DFT results

GFN1-xTB (tight binding) predicts that beta-Si3N4 (P63/m) has a hole eff. mass (directional harmonic avg.) of 1.685 mₑ.
PET-OMat-S (machine-learned potential) predicts that trigonal Pb3C2Ge (P3m1, #156) has an average volume per atom of 23.5 Å3/atom.
LDA predicts that NbSiCSn (P3m1) (remark: doubtful: it includes the strain energy of another functional's geometry) has a ΔE_f of 0.80 eV per atom.
Experimentally, BN (hexagonal (layered), P63/mmc) has a smallest direct gap of 6.42 eV (film, 300 K, photocurrent excitation spectroscopy). r2SCANh gives hexagonal BN (-2.4% (0001) biaxial strain) a calculated minimum direct energy gap of 5.114 eV.
r2SCAN predicts that rhombohedral Rb3Y2P3 (R-3m, #166) has a near-Fermi-level density of states (DOS, window half-width ≈ 0.2 eV) of 0.374 states/eV per atom.
PET-MAD-S 1.6 (machine-learned potential) gives MgInGa (I-4m2) (remark: without LO-TO splitting) an ω_max(Γ) of 235 cm-1.
PET-OMAD-S (machine-learned potential) predicts that tetragonal ZrTi3N4 (I4/mmm, #139) has a relative energy E_rel (reference: P4/mmm ordering) of 5.255 meV/atom.
HSE06@PBE gives monoclinic Cd4SSeTe2 (Pm, #6) (at 0.5 GPa) a calculated bandgap energy of 0.79 eV.
rigid-ion Morse (force field) predicts that orthorhombic TiSnO4 (Cmmm, #65) (lattice fixed to that of GeSnO4) (remark: without LO-TO splitting) has an ω_max(Γ) of 939 cm-1.
PBE predicts that orthorhombic W2MoO9 (Cmmm, #65) (+1% (010) biaxial strain) has an average volume per atom of 15.5 Å3/atom.
GFN1-xTB (tight binding) predicts that 2H-WSe2 (-1.5% (0001) biaxial strain) has a strain-induced change in total energy of 5.487 meV/atom and a mean in-plane stress σ_∥ (positive = tensile) of -3.192 GPa.
In the lab, CaZrO3 (Pnma) shows a bulk modulus of 154 GPa. SevenNet-l3i5 (machine-learned potential) predicts that tetragonal CaZrO3 (P4mm, #99) has a bulk modulus B of 91 GPa.
MACE-MPA-0 (machine-learned potential) predicts that tetragonal Zr2PbSiO8 (I-4m2, #119) has a ΔE_f of -2.61 eV per atom.
PBE+rVV10L gives tetragonal WAs2 (I4/mmm, #139) (remark: doubtful: it includes the strain energy of another functional's geometry) a ΔE_f of 0.22 eV per atom.
PBEsol predicts that hexagonal CsCoCl3 (P63/mmc, #194) has a total magnetic moment per atom of 0.60 Bohr magnetons per atom.
LDA predicts that rhombohedral Li2I3 (R-3c, #167) (at 4 GPa) has a near-Fermi-level density of states (DOS, window half-width ≈ 0.2 eV) of 0.504 states/eV per atom.
As measured, MgTe (phase not stated) has a band gap of 3.5 eV (approximate value). HSE06@PBE predicts that cubic MgTe (Fm-3m, #225) has a calculated bandgap energy of 1.09 eV.
MACE-MPA-0 (machine-learned potential) gives trigonal CsAu3Se2 (P-3m1, #164) a single-crystal elastic constant C44 of 4.89 GPa, a Poisson's ratio (Hill) of 0.314, a polycrystalline longitudinal sound velocity of 1.251 km/s, a polycrystalline transverse sound velocity of 0.652 km/s and a θ_D from elastic constants of 67.05 K.
PBE+U predicts that monoclinic Sb2Ni4O9 (P21, #4) has a ΔE_f of -1.17 eV per atom.
Experimentally, InGaP2 (alloy, F-43m) has an electron mass of 0.092 m_e (film, optically detected cyclotron resonance). PBE predicts that CuAu-ordered InGaP2 (P-4m2, #115) has an effective mass of electrons of 0.07 mₑ.
PBEsol gives hexagonal CuScO2 (P-6m2, #187) (at 2.5 GPa) an a-axis length of 3.598 Å, a lattice parameter c of 4.226 Å, a ρ of 4.925 g/cm^3, an average nearest-neighbor distance of 2.077 Å, a shortest Sc nearest-neighbour distance of 2.077 Å and a longest center-to-vertex distance in the Sc coordination polyhedron of 2.113 Å.
r2SCAN predicts that cubic SnSiO4 (F-43m, #216) has an effective mass of electrons of 0.51 mₑ.
As measured, ZrNi2 (Fd-3m) has a volume of 13.78 Å³/atom (diffraction). EAM (force field) predicts that cubic Laves phase ZrNi2 has an average volume per atom of 13.4 Å3/atom.
PBE gives monoclinic LaAgSTe (P21/c, #14) a calculated minimum direct energy gap of 0.707 eV.
PBEsol gives rhombohedral Li2HfMoO6 (R3, #146) (-1.6% (0001) biaxial strain) a strain along the (0001) plane normal of 0.448 %.
optB88-vdW predicts that rhombohedral ScInN2 (R-3m, #166) (uniaxial strain ε = -3% along [0001]) has an average volume per atom of 12.1 Å3/atom.
In experiments on unstrained NiFe (P4/mmm), the volume is 11.49 Å³/atom (diffraction). EAM (force field) predicts that L10 NiFe (P4/mmm) (+1.5% uniaxial strain along [001]) has an average volume per atom of 10.3 Å3/atom.
PBEsol gives Tl3Br2I (P-6m2) an a-axis length of 4.530 Å, a lattice parameter c of 12.37 Å, a ρ of 6.799 g/cm^3, an average nearest-neighbor distance of 3.303 Å, a shortest Tl nearest-neighbour distance of 3.274 Å and a longest center-to-vertex distance in the Tl coordination polyhedron of 3.424 Å.
SevenNet-l3i5+D3(BJ) (machine-learned potential) predicts that orthorhombic BaSrZr2O6 (Amm2, #38) (remark: without LO-TO splitting) has an ω_max(Γ) of 746 cm-1.
PET-OMat-S (machine-learned potential) predicts that tetragonal TiNbRu2 (P4/mmm, #123) (uniaxial [110] strain of -2.25%, laterally clamped) has a frequency of the lowest Γ-point optical mode (negative values denote imaginary frequencies) of 136.3 cm-1.
Measurements on MgZnO2 (alloy, P63mc) find a band gap of 4.5 eV (film). vdW-DF-cx+U gives MgZnO2 (Cmmm) (-1.6% biaxial strain in the (001) plane) a calculated minimum direct energy gap of 2.389 eV.
r2SCAN+rVV10 predicts that orthorhombic PdCuSn8 (C222, #21) (uniaxial strain ε = +2.4% along [100]) has a near-Fermi-level density of states (DOS, window half-width ≈ 0.2 eV) of 0.389 states/eV per atom.